We ran LDA on Hf$_3$NbC$_4$ (space group Pmmm, No. 47) and found that its heat of formation is -0.9 eV/atom.
When Pt$_6$AuMn (space group Fm$\bar{3}$m, No. 225) is calculated with PBEsol (remark: not the ground state), the spin polarization ratio near the Fermi energy is -7.27 %, the G$_{VRH}$ is 77.22 GPa, the polycrystalline Young's modulus (Hill) is 209.8 GPa, the stiffness matrix element C11 is 317.5 GPa, the stiffness matrix element C12 is 211.5 GPa and the stiffness matrix element C44 is 99.39 GPa.
We ran PBEsol on LiLa2AuO2S2 (space group P-4m2) and found that its lowest optical phonon frequency at Γ (imaginary shown as negative) is 31.90 cm-1, its average high-frequency dielectric constant is 7.206 and its long-wavelength refractive index n$_∞$ averaged over polarisation directions is 2.684.
We ran PBEsol on CuGa3As2Te2 (space group P-4m2) and found that its lowest optical phonon frequency at Γ (imaginary shown as negative) is 47.76 cm-1, its mean phonon thermal conductivity κ$_{ph}$ at a temperature of 300 K is 13.26 W/mK, its basal-plane (⊥ c) lattice thermal conductivity at room temperature is 14.68 W/mK, its κ$_L$,c(300 K) is 10.41 W/mK and its orientation-averaged phonon thermal conductivity at room temperature for isotopically pure material is 13.58 W/mK.
We ran HSE12s on Pb$_3$In$_2$O$_5$Se (space group P4/mmm, No. 123) and found that its electron effective mass m* is 0.20 mₑ.
We ran HSE06 on Cs3Cl2Br (space group P-3m1) and found that its calculated VBM–CBM gap is 5.7 eV.
We ran r2SCAN+D3(BJ) on GeSiC$_2$ (space group P$\bar{6}$m2, No. 187) (+1% strain along [11$\bar{2}$0], no Poisson relaxation) and found that its calculated direct band gap is 1.873 eV.
We ran vdW-DF-cx on TiHf$_2$Ga (space group P4/mmm, No. 123) (same cell size and shape as TiNb$_2$Ga) (remark: doubtful) and found that its Fermi velocity averaged over the Fermi surface is 2.305 10⁵ m/s.
We ran GLLB-SC on RbLiGa2S4 (space group I-4) (+3% biaxial strain in the (100) plane, other dimensions held) and found that its calculated VBM–CBM gap is 4.3 eV.
When TiMo$_2$Ru (space group Immm, No. 71) (same cell size and shape as TiV$_2$Ru) is calculated with r²SCAN, the density of states within about 0.2 eV of the Fermi energy is 0.573 states/eV per atom, the Fermi velocity averaged over the Fermi surface is 6.340 10⁵ m/s, the ħω_p (directional average) is 7.069 eV and the ρ × λ (directional average) is 7.048 10⁻¹⁶ Ω m².
We ran LDA on B3 ZnO (+2.4% strain along [001], no Poisson relaxation) and found that its lowest optical phonon frequency at Γ (imaginary shown as negative) is 384.1 cm-1.
When Sc3NiGa2Al3 (space group P-62m) is calculated with PET-OMat-S (machine-learned potential), the average volume per atom is 17 Å3/atom.
We ran MACE-MPA-0 (machine-learned potential) on K$_2$ZnSnSeTe$_3$ (space group Cm, No. 8) and found that its average volume per atom is 37 Å3/atom.
When CsRb2KI4 (space group Cmmm) is calculated with HSE06, the calculated VBM–CBM gap is 4.8 eV.
When Na2LiRhH6 (space group P-3m1) is calculated with PET-MAD-S 1.6 (machine-learned potential), the average volume per atom is 11 Å3/atom.
We ran LDA on IrPdMg$_2$ (space group Fm$\bar{3}$m, No. 225) and found that its heat of formation is -0.5 eV/atom.
In experiments on unstrained YVO4 (I41/amd), the volume is 13.28 Å³/atom (diffraction). When zircon-type YVO$_4$ (uniaxial [001] strain of +0.5%) is calculated with PBEsol, the average volume per atom is 13 Å3/atom.
When Ba$_3$SrTa$_2$O$_9$ (space group P$\bar{3}$m1, No. 164) ((0001)-plane biaxial strain: +2%, cell clamped out of plane) is calculated with MS2, the calculated direct band gap is 3.583 eV.
When BeInAlSe$_4$ (space group I$\bar{4}$, No. 82) is calculated with PBEsol, the electron effective mass m* is 0.20 mₑ.
We ran PET-OMAD-S (machine-learned potential) on Ag$_2$GeSe$_2$Te (space group Imm2, No. 44) and found that its lowest optical phonon frequency at Γ (imaginary shown as negative) is 26.37 cm-1.
We ran PET-OMAD-S (machine-learned potential) on Ti8Mo2NiPt (space group I4/mmm) (+1.5% biaxial strain in the (100) plane, other dimensions held) and found that its total energy per atom referenced to zero strain is 6.233 meV per atom and its ⟨σ$_∥$⟩ (tension positive) is 4.225 GPa.
When BaLa (space group P$\bar{6}$m2, No. 187) is calculated with PBEsol, the bulk modulus is 16 GPa.
We ran HSE06 on LaAlF6 (space group R-3) and found that its calculated VBM–CBM gap is 9.4 eV.
We ran rVV10 on PdO$_2$F$_2$ (space group P$\bar{1}$, No. 2) and found that its lowest optical phonon frequency at Γ (imaginary shown as negative) is 123.9 cm-1.